HLE17 run on trigonal Mg2CdZn3S6 (space group No. 156) finished: calculated minimum direct energy gap = 3.015 eV
r2SCAN run on monoclinic InGa2AlN2As2 (space group No. 6), 4 GPa finished: longest As bond length in the first coordination shell = 2.498 Å, volume change = -3.531 %
r2SCAN run on CsRbInGaO4 (space group I-4) finished: calculated minimum direct energy gap = 3.001 eV
HSE06 run on cubic Na3BiS4 (space group No. 217) finished: mean atomic volume = 24 Å³/atom
PBEsol run on tetragonal AsVO4 (space group No. 141) finished: calculated band gap = 1.5 eV
PBEsol run on cubic ordered Al0.25In0.75P (space group No. 215) finished: mean atomic volume = 24 Å³/atom
vdW-DF run on orthorhombic Fe3PtB2 (space group No. 42) (remark: doubtful: it includes the strain energy of another functional's geometry) finished: formation enthalpy = -0.1 eV per atom
r2SCAN run on cubic CaAu5 (space group No. 216) finished: λe-ph = 0.517, electron mean free path (EMFP) at 300 K = 7.015 nm
HSE06+D3(BJ) run on monoclinic ZrSn3Se8 (space group No. 10) (remark: doubtful) finished: calculated band gap = 0.3 eV
rVV10 run on γ-indium monoselenide (space group No. 160), [1-100]–[0001] shear strain: +1.5% finished: lowest zone-center optical phonon frequency (negative if imaginary) = 37.12 cm^-1
r2SCAN run on BaSr2Mn2O8 (space group R3m) (remark: doubtful) finished: directionally averaged hole effective mass (harmonic mean) = 2.595 m_0
PBEsol run on hexagonal Y2In (space group No. 194), under uniaxial strain of +1.2% in the [1-100] direction finished: mean atomic volume = 27 Å³/atom [measured: unstrained Y2In (P63/mmc): volume = 28.26 Å³/atom (diffraction)]
HSE06 run on trigonal SnPb3Ge4 (space group No. 156) finished: formation enthalpy = 0.2 eV per atom
PET-OMat-S (machine-learned potential) run on D019 MoIr3, (0001) in-plane biaxial strain of -0.75% (remark: without LO-TO splitting) finished: maximum zone-center phonon frequency (no LO-TO splitting) = 228 cm^-1
PBEsol run on K2BaO2 (space group P-3m1) finished: lowest zone-center optical phonon frequency (negative if imaginary) = 63.02 cm^-1, direction-averaged optical dielectric constant = 3.662, static refractive index n(0) averaged over directions = 1.913, ne − no = -0.037
HSE03 run on tetragonal NbVAu2 (space group No. 123), (110) in-plane biaxial strain of +0.75% finished: calculated band gap = 0.0 eV
WC run on tetragonal Sc2MnAgC (space group No. 123) finished: calculated band gap = 0.0 eV
EAM (force field) run on PtPdCoNi3 (space group R3m) finished: Voigt–Reuss–Hill shear modulus = 73.96 GPa, E_VRH = 197.6 GPa, maximum phonon frequency at Γ (simulation cell) = 450.1 cm^-1, Poisson's ratio (Voigt–Reuss–Hill average) = 0.336, polycrystalline longitudinal sound velocity = 4.955 km s⁻¹, shear sound speed (polycrystalline) = 2.462 km s⁻¹
PBEsol on HSE06 bands + spin-orbit coupling run on trigonal WSTe (space group No. 164), (0001) in-plane biaxial strain of +2.4% finished: electron mobility averaged over all directions at 300 K = 130.0 cm2/V·s, mean μe in the strained plane at 300 K = 193.8 cm2/V·s, out-of-plane electron mobility at 300 K under in-plane strain = 2.550 cm2/V·s, isotropically averaged hole mobility (T = 300 K) = 212.1 cm2/V·s, average μh in the strain plane at 300 K = 316.9 cm2/V·s, mobility of holes along the normal to the strained plane at T = 300 K = 2.560 cm2/V·s
LDA run on Z phase (TaCrN) finished: mean atomic volume = 11 Å³/atom
WC run on tetragonal BaLa2Au (space group No. 99) finished: density of states N(E) averaged over approximately EF ± 0.2 eV = 1.178 states/eV per atom, average Fermi velocity = 3.033 10⁵ m/s
SevenNet-0 (machine-learned potential) run on monoclinic K2Li2PtO4 (space group No. 12) finished: formation enthalpy = -1.3 eV per atom
r2SCAN run on CrB-type vanadium monoboride, under uniaxial strain of -1.6% in the [010] direction finished: unit cell dimension a = 3.041 Å, b lattice parameter = 7.877 Å, lattice parameter c = 2.961 Å, crystal density = 5.784 g cm⁻³, ⟨dNN⟩ = 2.004 Å, smallest first-neighbour distance of vanadium = 2.223 Å [measured: VB (Cmcm): a = 3.062, b = 8.05, c = 2.973 Å (295 K, diffraction, on the paper's own axes); unstrained VB (CrB type, Cmcm): density = 5.44 g/cm³ (pycnometry)]
r2SCAN+rVV10 run on orthorhombic ZrNi5 (space group No. 65) finished: mean atomic volume = 12 Å³/atom